| Crystal | Symmetry | Case | Functional | V/N [Å³ per atom] | measured |
|---|---|---|---|---|---|
| CrAu3 | Pm-3m | - | PET-OMat-S (machine-learned potential) | 17 | - |
| K$_{3}$LaTb$_{2}$S$_{6}$ | C2/m | - | MACE-MPA-0 (machine-learned potential) | 27 | - |
| AgCuAl$_{2}$O$_{4}$ | P-6m2 | - | r2SCAN | 10 | - |
| AgInS$_{2}$ | Pmn2$_{1}$ | - | PBEsol | 24 | AgInS2 (R-3m): volume = 19.76 Å³/atom (diffraction) |
| CaPd2SiAs | I4mm | - | r2SCAN+rVV10 | 18 | - |
| Ga$_{3}$AlAs$_{4}$ | Cm | - | PBEsol | 23 | - |
| V$_{3}$B$_{4}$ | Immm | +1% uniaxial strain along [100] | HISS | 8 | unstrained V3B4 (Immm): volume = 8.62 Å³/atom (295 K, diffraction) |
| Cu$_{2}$CdPbSe$_{2}$Te$_{2}$ | Fmm2 | at 2 GPa | LDA | 26 | - |
| Sn$_{4}$RuP$_{4}$ | P1 | - | PET-MAD-S 1.6 (machine-learned potential) | 22 | - |
| W$_{2}$RuNi | Pmm2 | -1% uniaxial strain along [001] | HSE06 | 14 | - |
| Y$_{2}$CoPtC | P4/mmm | - | PET-OMat-S (machine-learned potential) | 18 | - |
| Cu$_{2}$CdSiSSe$_{3}$ | Cm | +1.6% uniaxial strain along [100] | PBE0 | 22 | - |
| SnIn$_{4}$Te$_{7}$ | P-3m1 | - | rVV10 | 33 | - |
| In4GaAs5 | Imm2 | - | r2SCAN | 27 | - |
| NiAl | P3m1 | - | PET-OMat-S (machine-learned potential) | 13 | NiAl (Pm-3m): volume = 11.96 Å³/atom (diffraction) |
| Mg$_{3}$Se$_{2}$Te | Imm2 | - | PBEsol | 28 | - |